Computed values

formula & space group & case & method & remark & result & expt. \\
\hline
wurtzite ZnO & P63mc & +1.6% biaxial strain in the (10-10) plane & AM05 & - & volume 12.0 A^3/atom & unstrained ZnO (P63mc): volume 11.90 Å³/atom (298 K, diffraction) \\
Ba2 O1 Te1 & No. 129 & - & DFT-LDA & - & computed band-gap energy 1.55 eV & optical gap 2.93 eV (for light polarised perpendicular to c, at an unstated temperature, by optical absorption, on a thin flake of a single crystal) \\
Al2 Nb1 Ta3 V6 & No. 160 & - & BEEF-vdW & - & volume 15.3 A^3/atom & - \\
Al6 Co1 Ga2 & No. 189 & - & SevenNet-0 (machine-learned potential) & doubtful: it relaxed to a cell whose proportions differ from the given one's by over 8% & minimum optical phonon frequency ω$_{min}$ at the Γ point (imaginary modes negative) 57.46 cm^-1 & - \\
BaCu3In & I4mm & - & r2SCAN meta-GGA & - & minimum optical phonon frequency ω$_{min}$ at the Γ point (imaginary modes negative) -26.14 cm^-1 & - \\
As1 Ga1 N1 Sb1 & No. 31 & - & r2SCAN meta-GGA & - & volume 19.7 A^3/atom & - \\
D022 TaPd3 & I4/mmm & - & PET-OMAD-S (machine-learned potential) & - & ΔE$_{f}$ -0.53 eV per atom & formation enthalpy -144.4 kJ/mol (direct synthesis calorimetry at 1473 K) \\
Ag4 V3 & No. 191 & - & PET-MAD-S 1.6 (machine-learned potential) & - & volume 15.9 A^3/atom & - \\
Al2Ga2GeSb2Te & C2 & - & MACE-MPA-0 (machine-learned potential) & - & ΔE$_{f}$ -0.16 eV per atom & - \\
Cl4 Cs2 O2 Os1 & No. 12 & - & r2SCAN+D3(BJ)-ATM & - & minimum optical phonon frequency ω$_{min}$ at the Γ point (imaginary modes negative) 34.65 cm^-1; orientationally averaged electronic relative permittivity ε$_{r}$,∞ 3.061; isotropically averaged refractive index n(λ → ∞) 1.750 & - \\
HfZrSnC & P-3m1 & - & r2SCAN meta-GGA & doubtful & ρ(300 K) 16.9 μΩ-cm & - \\
Li2 N2 Ti1 & No. 164 & uniaxial [1$\bar{1}$00] strain of -1.2% & r2SCAN meta-GGA & - & volume 8.7 A^3/atom & - \\
CaH4S2Br2 & C2/m & - & HSE06 hybrid DFT & - & mass density 2.103 g cm⁻³; mean nearest-neighbour distance 1.806 Å; cell length a 8.713 Å; unit-cell edge length b 11.73 Å; unit-cell edge length c 4.195 Å; β angle of the conventional unit cell 99.28 deg & - \\
Y2SiGeO7 & P21/m & - & SOGGA11 & doubtful: it includes the strain energy of another functional's geometry & formation energy referenced to the P21/m phases of Y$_{2}$Si$_{2}$O$_{7}$ and Y$_{2}$Ge$_{2}$O$_{7}$ 0.848 meV per atom & - \\
O1 S1 Zn2 & No. 122 & (100) plane strained biaxially by -3.6%, remaining dimensions unchanged & DFT (PBEsol) & doubtful: two programs disagree under PBEsol & E$_{strain}$ 33.68 meV per atom & - \\
Ag1 Cs1 Po1 & No. 129 & - & DFT (PBEsol) & - & computed direct gap E$_{g}$,dir 0.345 eV & - \\
Cl4 Co4 O1 S3 & No. 156 & in the unit cell of Ir$_{4}$S$_{3}$OCl$_{4}$ & rVV10 & - & computed band-gap energy 0.38 eV & - \\
Cd2 I6 Mn1 & No. 162 & in the unit cell of Ca$_{2}$MnI$_{6}$ & rVV10 & - & minimum optical phonon frequency ω$_{min}$ at the Γ point (imaginary modes negative) 31.52 cm^-1 & - \\
Al2 Ga2 N1 Sb3 & No. 8 & - & PET-OMat-S (machine-learned potential) & - & minimum optical phonon frequency ω$_{min}$ at the Γ point (imaginary modes negative) 38.09 cm^-1 & - \\
ordered Na$_{0.5}$K$_{0.5}$Cl & No. 166 & - & HSE12s & - & computed direct gap E$_{g}$,dir 6.486 eV & - \\
Al4 As4 In1 P1 & No. 160 & under uniaxial strain of +1.5% in the [0001] direction, other dimensions fixed & OFR2 & - & E$_{strain}$ 2.185 meV per atom; longitudinal stress in uniaxial tension (+) or compression (−) 2.129 GPa & - \\
NaBrCl2 & R-3m & - & r2SCAN meta-GGA & doubtful: it relaxed to a cell whose proportions differ from the given one's by over 8% & ΔE$_{f}$ -0.98 eV per atom & - \\
Se1 Zn1 & - & - & PET-OMAD-S+D3(BJ) (machine-learned potential) & - & directionally averaged lattice thermal conductivity κ$_{L}$ at room temperature 21.70 W m-1 K-1; κ$_{l}$,avg (300 K, no isotope scattering) 22.97 W m-1 K-1 & thermal conductivity 18 W/(m K) (cubic, single crystal) \\
cubic Laves phase TaCo$_{2}$ & - & - & r2SCAN meta-GGA & - & volume 12.8 A^3/atom & volume 12.59 Å³/atom (diffraction) \\